Simulation summary

1. Y2Si2O7 (yttrium disilicate) (C2/m, No. 12), in the unit cell of Sc2Si2O7: PBEsol calculated band gap Eg 5.22 eV
2. ordered Ga0.25Al0.75N (C2/m, No. 12), at a pressure of 4 GPa: r²SCAN calculated band gap Eg 4.05 eV [measured: Ga0.25Al0.75N (alloy, wurtzite, P63mc): band gap 5.25 eV (film, 300 K, deep-UV photoluminescence)]
3. Ga3In2P3O3 (Pmm2, No. 25): AM05 calculated band gap Eg 0.57 eV
4. Ca4AsSeSCl (I-4m2, No. 119), uniaxial [100] strain of +1%, laterally clamped: HSE06 calculated band gap Eg 2.27 eV
5. Ni3C (R-3c), +1% biaxial strain in the (10-10) plane: r²SCAN calculated band gap Eg 0.00 eV
6. Au2SbAsS4 (P1), -3% biaxial strain in the (010) plane: HSEsol calculated band gap Eg 1.61 eV
7. CoPt4Ni (P4/mmm), +2.25% uniaxial strain along [100]: PBEsol+SOC calculated band gap Eg 0.00 eV
8. Ag2YMg (Fm-3m, No. 225): vdW-DF-cx calculated band gap Eg 0.00 eV
9. Zn4BeSe2Te3 (Cm, No. 8), at a pressure of 1 GPa: GW (G0W0 from HSE06) calculated band gap Eg 2.76 eV
10. Zn3AuAl2 (R-3m, No. 166): HSE06 calculated band gap Eg 0.00 eV
11. KSrRhH6 (F-43m), +3% biaxial strain in the (110) plane, other dimensions held: LDA calculated band gap Eg 2.81 eV
12. NaH2N (P-42_1m, No. 113), (001) in-plane biaxial strain of -1%: DD-RSH-CAM calculated band gap Eg 6.15 eV
13. Y4CSeS2 (P2/m, No. 10): HSE06 calculated band gap Eg 0.00 eV
14. AlAs (aluminum arsenide), shear strain of +3.6% between the [001] and [110] directions: DSH calculated band gap Eg 2.04 eV [measured: unstrained AlAs (F-43m): band gap 2.16 eV (approximate)]
15. NiPtZr4 (P4/mmm, No. 123): HSE06 calculated band gap Eg 0.00 eV
16. Bi2Cu2O2SSe (P4mm, No. 99), ε_[001] = -2.4%, uniaxial: HSE06+D3(BJ) calculated band gap Eg 1.36 eV [measured: unstrained BiCuOS0.5Se0.5 (alloy, P4/nmm): band gap 0.89 eV (infrared diffuse reflectance)]
17. AgAuPdY (I-4m2, No. 119): HSE06 calculated band gap Eg 0.00 eV
18. Al3Ga2InAs4Sb2 (Cm, No. 8), ε_[100] = +3%, uniaxial: HISS calculated band gap Eg 1.07 eV
19. ordered Na0.8Li0.2I (Immm, No. 71): HSE06 calculated band gap Eg 4.70 eV
20. InGa2N2As (P3m1), +1.2% biaxial strain in the (10-10) plane: HISS calculated band gap Eg 0.00 eV
21. 2H-YCuO2 (P63/mmc), +1.6% uniaxial strain along [0001]: DD-RSH-CAM calculated band gap Eg 5.06 eV [measured: unstrained YCuO2 (phase not stated): optical gap 3.5 eV]
22. ordered In0.75Al0.25Sb (P-43m, No. 215): HSE06 calculated band gap Eg 0.78 eV
23. PbBa2F6 (Immm, No. 71), (010) in-plane biaxial strain of +0.8%: HSE06 calculated band gap Eg 6.30 eV
24. Pb3Ge2S2Se3 (R3m, No. 160): LC-ωPBE calculated band gap Eg 4.49 eV